First-principles data

Q: What does EAM (force field) give for Al4Cu (space group I4/mmm, no. 139)?
A: The cell volume per atom is 14.5 A^3/atom.

Q: What does DFT-PBEsol give for AgRh2Zr2 (space group P4/mbm, no. 127)?
A: The cell volume per atom is 17.7 A^3/atom.

Task: estimate the DFT (LDA) result for Cu3Y3CdMg2 (space group Amm2, no. 38).
Answer: cell volume per atom 19.7 A^3/atom

Task: estimate the DFT-PBEsol result for InScSe2 (space group R3m, no. 160).
Answer: cell volume per atom 24.3 A^3/atom

Task: estimate the r²SCAN+D3(BJ) result for GaIn3Se4 (space group Cm, no. 8).
Answer: cell volume per atom 28.4 A^3/atom

Task: estimate the PET-OMat-S (machine-learned potential) result for ZnMg3S2Se2 (space group Pm, no. 6).
Answer: cell volume per atom 24.1 A^3/atom

Task: estimate the DFT-r2SCAN result for Sn2AgNi3Sb (space group Cm, no. 8).
Answer: cell volume per atom 17.2 A^3/atom

Task: estimate the DFT-PBEsol result for lanthanum cobaltate (space group Pnma, no. 62).
Answer: cell volume per atom 10.8 A^3/atom
Experimentally, LaCoO3 (Pm-3m) has a volume of 11.15 Å³/atom (diffraction).

Q: What does DFT-r2SCAN give for La2PTe (space group Pmmn, no. 59)?
A: The cell volume per atom is 31.0 A^3/atom.

Task: estimate the DFT-PBEsol result for LiSbO3 (space group R-3c).
Answer: cell volume per atom 10.5 A^3/atom
As measured, LiSbO3 (Pnna) has a volume of 10.78 Å³/atom (diffraction).

Task: estimate the DFT-PBEsol result for TaNbSn4 (space group I422).
Answer: cell volume per atom 21.8 A^3/atom

Q: What does DFT-PBEsol give for Sn2Ag2Au (space group I4mm, no. 107)?
A: The cell volume per atom is 20.5 A^3/atom.

Q: What does DFT-r2SCAN give for ZnCdMgTe3 (space group C2, no. 5)?
A: The cell volume per atom is 32.4 A^3/atom.

Task: estimate the DFT-PBEsol result for Ru2TaMg (space group Fm-3m, no. 225).
Answer: cell volume per atom 14.8 A^3/atom

Q: What does PET-OMAD-S (machine-learned potential) give for Al2TeSe4 (space group I4/m, no. 87)?
A: The cell volume per atom is 25.0 A^3/atom.

Q: What does MACE-MPA-0 (machine-learned potential) give for Fe3GaN4 (space group P-43m, no. 215)?
A: The cell volume per atom is 10.4 A^3/atom.

Q: What does DFT-PBEsol give for Bi2Ge2O7 (space group C2/m, no. 12)?
A: The cell volume per atom is 14.8 A^3/atom.

Task: estimate the PET-OMAD-S (machine-learned potential) result for InCuAg2Se4 (space group I-42m, no. 121).
Answer: cell volume per atom 22.0 A^3/atom

Task: estimate the DFT-PBEsol result for La8Sb3As2S3 (space group C2/m).
Answer: cell volume per atom 29.1 A^3/atom

Q: What does DFT-r2SCAN give for PtRu3W2 (space group P1, no. 1)?
A: The cell volume per atom is 14.6 A^3/atom.

Q: What does DFT-r2SCAN give for Al4Nb2Zr (space group I4/mmm, no. 139)?
A: The cell volume per atom is 17.5 A^3/atom.

Task: estimate the DFT-PBEsol result for NiHf2Ge2 (space group C2/m, no. 12).
Answer: cell volume per atom 16.1 A^3/atom

Task: estimate the DFT-HSE06 result for Ga2In2ScN5 (space group Cm, no. 8).
Answer: cell volume per atom 13.5 A^3/atom

Q: What does MACE-MPA-0 (machine-learned potential) give for Ni5Ge (space group Cmme)?
A: The cell volume per atom is 11.2 A^3/atom.